Calculated properties

- Rb₂KPdF₆ (space group I4/m, No. 87): hybrid DFT (HSE06) DOS near EF (about ±0.4 eV) 0.279 states/eV per atom
- MgAgZn₂ (space group P4/mmm, No. 123): hybrid DFT (HSE06) mean atomic volume 16.8 Å3/atom
- GaBrI₂ (space group P1̄, No. 2), P = 8 GPa: r²SCANh theoretical E_gap 1.95 eV
- LaSn₂Ge₂ (space group P3̄m1, No. 164): DFT (LDA) E_form -0.27 eV/atom
- YScO₃ (space group Imma, No. 74), P = 5 GPa: DFT (LDA) theoretical smallest valence-to-conduction band gap at the same k-point 3.567 eV
- Sc₂TeS (space group R3m, No. 160), (112̄0) in-plane biaxial strain of -2%: DFT-PBEsol average Fermi velocity 2.831 10⁵ m/s, energy difference ΔE with respect to the unstrained lattice 9.584 meV atom⁻¹, average in-plane stress (σxx + σyy)/2 (tensile > 0) -3.851 GPa
- Ba₂AuCu (space group P4/mmm, No. 123): DFT (r2SCAN) theoretical E_gap 0.00 eV
- TiSTe (space group P3̄m1, No. 164), (0001) in-plane biaxial strain of -4.5%: DFT (LDA) DOS near EF (about ±0.2 eV) 0.491 states/eV per atom, energy difference ΔE with respect to the unstrained lattice 34.96 meV atom⁻¹, average in-plane stress (σxx + σyy)/2 (tensile > 0) -6.510 GPa
- half-Heusler MgCuSb (space group F-43m): DFT (r2SCAN) E_form -0.34 eV/atom
- MgYCu₄ (space group F4̄3m, No. 216): WC DOS near EF (about ±0.2 eV) 0.452 states/eV per atom
- Sc₃As₂ (space group R3̄m, No. 166): DFT-PBEsol mean atomic volume 22.0 Å3/atom [lab value: Sc3As2 (Pnma): volume = 20.49 Å³/atom (diffraction)]
- Ti₂V₂Au (space group I4/mmm, No. 139): DFT (r2SCAN) DOS near EF (about ±0.2 eV) 0.978 states/eV per atom, orientationally averaged unscreened plasma frequency 3.897 eV, ωp (basal plane) 4.263 eV, c-axis unscreened plasma energy 3.034 eV, direction-averaged resistivity scaling figure of merit (ρ0λ) 10.24 10⁻¹⁶ Ω m², ab-plane ρ × λ 8.649 10⁻¹⁶ Ω m²
- KMgTlF₄ (space group I4mm, No. 107): DFT-PBEsol orientationally averaged effective hole mass (harmonic average) 1.079 m_0, G_VRH 19.05 GPa, Young's modulus (Voigt–Reuss–Hill average) 50.52 GPa, elastic tensor component C11 92.34 GPa, elastic tensor component C12 31.82 GPa
- MgPd2Al (space group P4/mmm): DFT (r2SCAN) a 3.044 Å, cell length c 6.478 Å, crystal density 7.309 g/cm3, average nearest-neighbor distance ⟨dNN⟩ 2.653 Å, average distance d_avg from Pd to the 13 nearest atoms 2.823 Å
- In3Al2NP4 (space group Imm2): HSEsol theoretical smallest valence-to-conduction band gap at the same k-point 0.823 eV
- InGa₃Te₃S (space group P3m1, No. 156), P = 1 GPa: rVV10 mean atomic volume 29.6 Å3/atom